compound & symmetry & case & functional & remark & mean atomic volume [Å^3/atom] & experiment \\
\hline
Ti$_{2}$HfCN$_{2}$ & I4/mmm & -4.5% uniaxial deformation along [001] & MACE-MPA-0 (machine-learned potential) & - & 10.3 & - \\
intermetallic RhCu$_{2}$Al$_{6}$ & I4/mmm & at 3 GPa & PET-MAD-S 1.6 (machine-learned potential) & - & 15.8 & - \\
Cd$_{2}$SSe & Pmn2$_{1}$ & - & PBEsol & - & 26.7 & - \\
Sn$_{3}$SiGe$_{4}$ & Cm & (001) biaxial strain, ε = -0.5% & PBEsol & - & 26.5 & - \\
Be2Ta & Fd-3m & at 3 GPa & r2SCAN & - & 11.3 & - \\
anti-CdI2-type Ti$_{2}$O & P$\bar{3}$m1 & (0001) biaxial strain, ε = +1% & PBEsol & - & 12.1 & - \\
calcium lead titanium oxide (CaPbTi$_{2}$O$_{6}$) & P4mm & at 5 GPa & MACE-MPA-0 (machine-learned potential) & - & 12.0 & - \\
lutetium indium gallium oxide (Lu$_{2}$InGaO$_{6}$) & P$\bar{3}$m1 & - & MACE-MPA-0 (machine-learned potential) & - & 13.6 & - \\
indium tantalum oxide (InTaO$_{3}$) & R32 & - & PBE & - & 15.3 & - \\
yttrium scandium aluminum nitride (YScAlN$_{3}$) & P3m1 & -0.8% uniaxial deformation along [1$\bar{1}$00] & PBE & - & 11.5 & - \\
InGaNAs & R3m & - & PBEsol & - & 18.8 & - \\
Si$_{3}$C$_{2}$Ge & I$\bar{4}$m2 & - & PET-MAD-S 1.6 (machine-learned potential) & - & 13.1 & - \\
GaB$_{3}$P$_{4}$ & Cm & - & PET-MAD-S 1.6 (machine-learned potential) & - & 13.5 & - \\
yttrium gallium nitride (YGa$_{2}$N$_{3}$) & P2$_{1}$/m & - & LDA & - & 12.4 & - \\
CsCl-type NiTi & - & - & PBE & - & 13.6 & NiTi (P21/m): volume 13.70 Å³/atom (diffraction) \\
gallium aluminum phosphide (Ga$_{3}$AlP$_{4}$) & Cm & (010) biaxial strain, ε = +1% & PBEsol & - & 20.5 & - \\
barium bismuth niobium oxide (Ba$_{2}$BiNbO$_{6}$) & P4/mmm & - & PBE & - & 16.2 & - \\
Sn$_{3}$SiO$_{8}$ & P2 & +2% uniaxial deformation along [100] & rigid-ion Morse (force field) & - & 11.0 & - \\
DyFe4Ni5Au2 & P4/mbm & - & PBE & - & 13.7 & - \\
In7N4P3 & R3m & - & PBEsol & - & 19.3 & - \\
lithium thallium gallium selenide (Li$_{4}$Tl$_{3}$GaSe$_{8}$) & R3m & - & PBE & - & 27.1 & - \\
C$_{5}$SiN$_{8}$ & I$\bar{4}$ & - & PET-OMat-S (machine-learned potential) & - & 7.6 & - \\
CdGa$_{2}$O$_{4}$ spinel & - & (001) biaxial strain, ε = -1% & GFN1-xTB (tight binding) & - & 12.2 & - \\
lithium nickel niobium oxide (Li$_{3}$Ni$_{4}$NbO$_{8}$) & C2/m & - & PBE+U & - & 9.5 & - \\
rock-salt NaCl & - & - & PBE+D3(BJ) & - & 22.0 & volume 22.42 Å³/atom (295 K, diffraction) \\
intermetallic MnFe$_{2}$Co$_{2}$ & Imm2 & - & MEAM (force field) & - & 11.6 & - \\
Zn2SSe & P-4m2 & - & PET-OMAD-S (machine-learned potential) & - & 20.7 & - \\
Tl$_{3}$AsS$_{3}$ & R3m & - & PET-OMAD-S (machine-learned potential) & - & 25.5 & volume 26.41 Å³/atom (diffraction) \\
orthorhombic perovskite CaMnO$_{3}$ & - & - & r2SCAN & not the ground state & 10.4 & - \\
CsFe$_{2}$SiAs & I4mm & magnetic moments reversed on every other (001) plane & PBEsol & - & 20.9 & - \\
Al$_{2}$B$_{2}$N$_{3}$P & Amm2 & - & PBEsol & - & 9.9 & - \\
hafnium oxide (HfO$_{2}$) & P4$_{2}$/nmc & at 8 GPa & PBE & - & 10.8 & HfO2 (P21/c) at ambient pressure: volume 11.53 Å³/atom (diffraction) \\